First-principles data

We ran DFT (LDA) on Mo4AlSn (space group I422, no. 97) and found that its near-Fermi-level density of states (DOS, window half-width ≈ 0.2 eV) is 0.907 states/eV per atom. When In4GaN4Sb (space group R3m) is calculated with rev-vdW-DF2, the near-Fermi-level density of states (DOS, window half-width ≈ 0.2 eV) is 0.144 states/eV per atom. We ran SG4 on ZrWSe4 (space group P2/m) and found that its near-Fermi-level density of states (DOS, window half-width ≈ 0.2 eV) is 0.547 states/eV per atom. When LaNiO2 (space group P4/mmm, no. 123) is calculated with HISS, the near-Fermi-level density of states (DOS, window half-width ≈ 0.2 eV) is 0.040 states/eV per atom, the spin polarisation of the electronic states near the Fermi level is 73.18 % and the maximum local spin moment is 0.999 μB. When In3Al2P5 (space group R-3m) is calculated with DFT-r2SCAN, the near-Fermi-level density of states (DOS, window half-width ≈ 0.2 eV) is 0.428 states/eV per atom. When Sc2RuAu (space group Fm-3m) is calculated with DFT-HSE06, the near-Fermi-level density of states (DOS, window half-width ≈ 0.2 eV) is 0.468 states/eV per atom and the average band velocity magnitude at EF is 7.126 10⁵ m/s. We ran PBEsol+D3(BJ) on Ga2AlBP3Sb (space group P3m1) (+1.5% biaxial strain in the (0001) plane) and found that its near-Fermi-level density of states (DOS, window half-width ≈ 0.2 eV) is 0.133 states/eV per atom. When Lu6CN2 (space group C2/m, no. 12) is calculated with HISS, the near-Fermi-level density of states (DOS, window half-width ≈ 0.2 eV) is 0.417 states/eV per atom. We ran DFT-r2SCAN on Hf2Mn3Fe (space group R-3m) and found that its near-Fermi-level density of states (DOS, window half-width ≈ 0.2 eV) is 0.678 states/eV per atom, its spin polarisation of the electronic states near the Fermi level is 36.21 % and its maximum local spin moment is 2.034 μB. We ran DFT-r2SCAN on Ag2As2SeS5 (space group Cm, no. 8) (external pressure of 3 GPa) and found that its near-Fermi-level density of states (DOS, window half-width ≈ 0.2 eV) is 0.399 states/eV per atom. We ran rSCAN on ordered Sn0.5Ge2.5Pb (space group Pmm2, no. 25) and found that its near-Fermi-level density of states (DOS, window half-width ≈ 0.2 eV) is 0.121 states/eV per atom. When Na2TaBiSe6 (space group R-3, no. 148) is calculated with DFT (LDA) (remark: doubtful), the near-Fermi-level density of states (DOS, window half-width ≈ 0.2 eV) is 0.571 states/eV per atom. When NiAs-type ZrTe (space group P63/mmc) is calculated with vdW-DF3-opt2, the near-Fermi-level density of states (DOS, window half-width ≈ 0.2 eV) is 0.420 states/eV per atom. When AuIn2SnBi (space group P3m1, no. 156) is calculated with r2SCAN+rVV10, the near-Fermi-level density of states (DOS, window half-width ≈ 0.2 eV) is 0.462 states/eV per atom. When Sr2Pt6Sn (space group C2/m, no. 12) is calculated with DFT-PBEsol, the near-Fermi-level density of states (DOS, window half-width ≈ 0.2 eV) is 0.398 states/eV per atom. When HfIrAg (space group Cmcm, no. 63) is calculated with OFR2, the near-Fermi-level density of states (DOS, window half-width ≈ 0.2 eV) is 0.402 states/eV per atom. When FeCoPdNi (space group P2/m, no. 10) (+0.5% isotropic strain within the (001) plane) is calculated with LAK (remark: doubtful: the run may have ended in a false, metastable or unconverged electronic or spin state), the near-Fermi-level density of states (DOS, window half-width ≈ 0.2 eV) is 0.629 states/eV per atom, the average band velocity magnitude at EF is 4.177 10⁵ m/s, the spin polarisation of the electronic states near the Fermi level is -60.37 % and the maximum local spin moment is 3.152 μB. We ran DFT-PBEsol on La3CoO (space group Pm-3m, no. 221) and found that its near-Fermi-level density of states (DOS, window half-width ≈ 0.2 eV) is 1.286 states/eV per atom, its spin polarisation of the electronic states near the Fermi level is -16.58 % and its maximum local spin moment is 1.558 μB. When Pt3Se4Te2 (space group Cm, no. 8) (external pressure of 4.5 GPa) is calculated with DFT-HSE06, the near-Fermi-level density of states (DOS, window half-width ≈ 0.2 eV) is 0.211 states/eV per atom. When Pd2In3 (space group P-3m1, no. 164) (+2.4% equibiaxial strain in (0001), other strain components zero) is calculated with rSCAN, the near-Fermi-level density of states (DOS, window half-width ≈ 0.2 eV) is 0.298 states/eV per atom. We ran DFT-PBEsol on LaLuAsBi (space group R3m) (+3% biaxial strain in the (0001) plane, other dimensions held) and found that its near-Fermi-level density of states (DOS, window half-width ≈ 0.2 eV) is 0.170 states/eV per atom, its average band velocity magnitude at EF is 5.393 10⁵ m/s, its strain energy is 21.34 meV per atom and its mean biaxial stress (tension positive) is 3.904 GPa. We ran DFT-PBEsol on TaMoC2 (space group P-6m2, no. 187) (sheared by +6.75% between the [0001] and [11-20] axes) and found that its near-Fermi-level density of states (DOS, window half-width ≈ 0.2 eV) is 0.494 states/eV per atom, its average band velocity magnitude at EF is 3.813 10⁵ m/s, its strain energy is 26.09 meV per atom and its shear component of the stress tensor is 11.11 GPa. We ran TASK on MnMo7 (space group P4/mmm, no. 123) (remark: doubtful) and found that its near-Fermi-level density of states (DOS, window half-width ≈ 0.2 eV) is 0.550 states/eV per atom, its spin polarisation of the electronic states near the Fermi level is 4.03 % and its maximum local spin moment is 3.676 μB. We ran DFT-r2SCAN on Ga2AlNAs2 (space group P-3m1, no. 164) and found that its near-Fermi-level density of states (DOS, window half-width ≈ 0.2 eV) is 0.306 states/eV per atom. When V2WSi6 (space group C222) (+2% uniaxial strain along [001]) is calculated with DFT-PBEsol, the near-Fermi-level density of states (DOS, window half-width ≈ 0.2 eV) is 0.522 states/eV per atom, the strain energy is 6.390 meV per atom and the longitudinal stress in uniaxial tension (+) or compression (−) is 7.624 GPa. We ran vdW-DF-cx on AlB2-type chromium diboride and found that its near-Fermi-level density of states (DOS, window half-width ≈ 0.2 eV) is 0.858 states/eV per atom, its average band velocity magnitude at EF is 2.663 10⁵ m/s, its spin polarisation of the electronic states near the Fermi level is 57.79 % and its maximum local spin moment is 0.626 μB. Measurements on it find an ordered moment of 0.5 μB (hexagonal C32 (AlB2-type), single crystal, for Cr, neutron scattering). When S (space group R-3m) (at 1.5 GPa) is calculated with SCAN+rVV10, the near-Fermi-level density of states (DOS, window half-width ≈ 0.2 eV) is 0.304 states/eV per atom and the average band velocity magnitude at EF is 8.792 10⁵ m/s. We ran DFT-HSE06 on Fe3GeO4 (space group I-42m, no. 121) (external pressure of 6 GPa) (remark: not the ground state) and found that its near-Fermi-level density of states (DOS, window half-width ≈ 0.2 eV) is 0.143 states/eV per atom, its spin polarisation of the electronic states near the Fermi level is -100 % and its maximum local spin moment is 3.747 μB. We ran revTPSS on titanium tritelluride (TiTe3) (space group P4/mmm, no. 123) and found that its near-Fermi-level density of states (DOS, window half-width ≈ 0.2 eV) is 0.668 states/eV per atom, its spin polarisation of the electronic states near the Fermi level is 54.03 % and its maximum local spin moment is 1.625 μB. When TaNbPt (space group Fmmm, no. 69) (at the lattice parameters of TaNbNi) is calculated with DFT-r2SCAN, the near-Fermi-level density of states (DOS, window half-width ≈ 0.2 eV) is 0.750 states/eV per atom. We ran DFT (LDA) on ordered FeS0.25Te0.75 (space group P4mm, no. 99) (+1.5% isotropic strain within the (001) plane) and found that its near-Fermi-level density of states (DOS, window half-width ≈ 0.2 eV) is 0.859 states/eV per atom, its spin polarisation of the electronic states near the Fermi level is 6.13 % and its maximum local spin moment is 2.017 μB. When TiAl2 (space group Cmmm) (at 3 GPa) is calculated with DFT-HSE06, the near-Fermi-level density of states (DOS, window half-width ≈ 0.2 eV) is 0.288 states/eV per atom.